Simulation summary

Cu3AsS4 (space group Pmn21), In substituting for Cu (site 2 of 2), 1 in 12 by DFT (PBEsol) -> density of states N(E) averaged over approximately E$_{F}$ ± 0.4 eV 0.365 states/eV per atom
ordered PbS$_{0.125}$Te$_{0.875}$ (space group P-1, triclinic), neutral tellurium monovacancy (VTe) (site 4 of 4), 32-atom cell by WC -> calculated maximum gap around the Fermi energy 0.362 eV, calculated energy gap between occupied and unoccupied states 0.362 eV
BeP$_{2}$ (space group C2/c, monoclinic), lead-for-phosphorus substitution (PbP) (site 1 of 5), 1 in 16 by DFT (r2SCAN) (remark: doubtful) -> total spin magnetic moment of the cell 0.111 μB, largest single-site spin moment (m$_{max}$) 0.014 μB
In$_{3}$Ga$_{5}$Se$_{4}$S$_{4}$ (space group Pm, monoclinic), nanosheet, 2 layers by N12 (remark: doubtful) -> conduction band minimum below the vacuum level 3.91 eV
Li$_{2}$TeCl$_{6}$ (space group P-31m, trigonal) by SevenNet-0+D3(BJ) (machine-learned potential) -> lowest zone-center optical phonon frequency (negative if imaginary) 70.54 1/cm
HfTiRh2Si2 (space group Pmn21) by PET-OMat-S (machine-learned potential) -> V/N 15.2 A^3/atom
Sc$_{3}$Rh$_{2}$Pt (space group P4/mmm, tetragonal), (101) facet, 9.1 Å film by AM05 -> density of states N(E) averaged over approximately E$_{F}$ ± 0.2 eV 0.478 states/eV per atom
Tl$_{4}$ZrTe$_{4}$ (space group C2/m, monoclinic), (110) facet, 4.0 Å film by hybrid DFT (HSE06) -> surface formation energy 0.32 J/m²
Bi$_{2}$SbTe (space group R-3m, rhombohedral), (10-10) facet, 4.0 Å film by DFT (r2SCAN) -> calculated E$_{gap}$ 0.00 eV
Cr$_{3}$Mn$_{3}$Te$_{8}$ (space group R-3m, rhombohedral), iron-for-manganese substitution (FeMn) (6-fold site), 1 in 6 by optPBE-vdW -> density of states N(E) averaged over approximately E$_{F}$ ± 0.4 eV 0.551 states/eV per atom, spin polarization P close to the Fermi level -3.84 %, total spin magnetic moment of the cell 43.61 μB, largest single-site spin moment (m$_{max}$) 4.065 μB
HfTi2GeO8 (space group Pmm2), N substituting for O (site 6 of 8), 1 in 32 by hybrid DFT (HSE06) -> calculated maximum gap around the Fermi energy 3.172 eV, calculated energy gap between occupied and unoccupied states 3.172 eV, total spin magnetic moment of the cell 1 μB, largest single-site spin moment (m$_{max}$) 0.723 μB
Li2HOCl (space group P4mm), neutral Cl vacancy, 40-atom cell, from the pure elements by rVV10 -> formation enthalpy 4.91 eV
RbHgSbSe$_{3}$ (space group P2$_{1}$/c, monoclinic), indium-for-mercury substitution (InHg), 1 in 4 by PET-OMAD-S (machine-learned potential) -> ΔE$_{sub}$ -0.45 eV
Zr$_{4}$Zn$_{2}$In$_{5}$ (space group P2/m, monoclinic), mercury-for-zinc substitution (HgZn), 25% Hg by SOGGA -> density of states N(E) averaged over approximately E$_{F}$ ± 0.4 eV 0.506 states/eV per atom
BaSO4 (space group Pnma), (001) surface, 3.6 Å film by vdW-DF3-opt2 -> E$_{vac}$ − E$_{VBM}$ 6.55 eV
m-LaNbO$_{4}$ by DFT (r2SCAN) -> V/N 14.0 A^3/atom; vs measured: volume 13.95 Å³/atom (diffraction)
AcOBr (space group P4/nmm, tetragonal), (100) facet, 8.5 Å film by DFT (r2SCAN) -> conduction band minimum below the vacuum level 1.28 eV
Ta3Cr8Ga (space group P3m1), neutral Cr vacancy (site 1 of 4), 36-atom cell by r²SCAN+rVV10 -> density of states N(E) averaged over approximately E$_{F}$ ± 0.4 eV 0.767 states/eV per atom
GaAl$_{2}$B$_{2}$N$_{5}$ (space group Imm2, orthorhombic), (010) facet, 21.4 Å film by hybrid DFT (HSE06) -> conduction band minimum below the vacuum level 1.62 eV
InAl4P2As3 (space group Imm2), (100) surface, 6.0 Å film by optB86b-vdW -> conduction band minimum below the vacuum level 5.08 eV
NiIn$_{3}$ (space group P4$_{2}$/mnm, tetragonal), (100) facet, 16.9 Å film by DFT (r2SCAN) -> surface formation energy 0.74 J/m²
Pt$_{6}$Al$_{5}$In$_{3}$Si (space group R3, rhombohedral) by DFT (LDA) (remark: doubtful: it includes the strain energy of another functional's geometry) -> mixing energy relative to Pt$_{6}$In$_{8}$Si and Pt$_{6}$Al$_{8}$Si in the R-3 structure 49.12 meV per atom
Sr$_{2}$Au$_{3}$Ag (space group Cm, monoclinic), (010) facet, 7.1 Å film by DFT (PBEsol) -> surface formation energy 0.87 J/m²
CdGeN$_{2}$ (space group I-42d, tetragonal), (110) facet, 8.6 Å film by DFT (PBEsol) -> surface formation energy 1.60 J/m²